DFT results

Task: estimate the r2SCAN meta-GGA result for monoclinic Ge₃N₃Nb₂Ti₄ [C2/c].
Answer: calculated VBM–CBM gap 0.00 eV

Task: estimate the r2SCAN meta-GGA result for tetragonal GaIn₂ [I4/mcm].
Answer: calculated VBM–CBM gap 0.00 eV

Q: What does HSE06 hybrid DFT give for cubic FeH₆NaSr [F4̄3m]?
A: The calculated VBM–CBM gap is 3.37 eV.

Q: What does HSE06 hybrid DFT give for orthorhombic Cu₂O₇Se₂ [Pba2]?
A: The calculated VBM–CBM gap is 1.63 eV.

Q: What does r2SCAN+rVV10 give for triclinic C₁₂H₈O₃S [P1̄]?
A: The calculated VBM–CBM gap is 3.33 eV.

Q: What does HSE06 hybrid DFT give for orthorhombic C₆H₄Cl₂N₂Ni [Pnma]?
A: The calculated VBM–CBM gap is 3.57 eV.

Q: What does HSE06 hybrid DFT give for monoclinic C₂O₂Rb [C2/m]?
A: The calculated VBM–CBM gap is 4.20 eV.

Task: estimate the GW (G₀W₀@r2SCAN) result for monoclinic O₅PdSe₂ [C2/c].
Answer: calculated VBM–CBM gap 2.97 eV

Task: estimate the HSE06 hybrid DFT result for trigonal ordered TiTe₁.₅Se₀.₅ [P3̄m1].
Answer: calculated VBM–CBM gap 0.00 eV

Task: estimate the HSE06 hybrid DFT result for monoclinic Pd₄Sb₄Ti₂Zr [Pm].
Answer: calculated VBM–CBM gap 0.00 eV

Task: estimate the HSE06 hybrid DFT result for orthorhombic AgGaO₄Pd [Imma].
Answer: calculated VBM–CBM gap 1.24 eV

Q: What does HSE06 hybrid DFT give for triclinic In₆MgO₁₂W [P1̄]?
A: The calculated VBM–CBM gap is 0.46 eV.

Q: What does HSE06 hybrid DFT give for trigonal Cl₉Cs₃InMn₂ [P3̄m1]?
A: The calculated VBM–CBM gap is 0.29 eV.

Task: estimate the HSE06 hybrid DFT result for monoclinic AsCsS [C2/m].
Answer: calculated VBM–CBM gap 1.17 eV

Task: estimate the r2SCAN meta-GGA result for monoclinic Au₅Y₄Zn₃ [Pm].
Answer: calculated VBM–CBM gap 0.00 eV

Task: estimate the r2SCAN+rVV10 result for CuMgBr4 [C2/m].
Answer: calculated VBM–CBM gap 0.09 eV

Task: estimate the r2SCAN meta-GGA result for hexagonal La₅Pb₃Se [P6₃/mcm].
Answer: calculated VBM–CBM gap 0.00 eV

Q: What does HSE06 hybrid DFT give for tetragonal CuIn₅S₈ [P4̄2m]?
A: The calculated VBM–CBM gap is 1.54 eV.
In experiments on CuIn5S8 (alloy, Fd-3m), the band gap is 1.3 eV (optical absorption).

Task: estimate the HSE06 hybrid DFT result for monoclinic F₃Fe₂O [Cm].
Answer: calculated VBM–CBM gap 1.56 eV

Task: estimate the HSE06 hybrid DFT result for orthorhombic I₂O₆Pd [Pbca].
Answer: calculated VBM–CBM gap 2.85 eV

Task: estimate the HSE06 hybrid DFT result for monoclinic Ca₂Ir₂MgSn₃ [Cm].
Answer: calculated VBM–CBM gap 0.00 eV

Task: estimate the HSE06 hybrid DFT result for monoclinic Sc(ClO₄)₂(OH)·H₂O [P2₁/c].
Answer: calculated VBM–CBM gap 6.56 eV

Task: estimate the HSE06 hybrid DFT result for trigonal LaO₆SbSn [P312].
Answer: calculated VBM–CBM gap 5.04 eV

Task: estimate the HSE06 hybrid DFT result for rhombohedral Cs₂O₁₂Pa₃Re [R3̄m].
Answer: calculated VBM–CBM gap 3.31 eV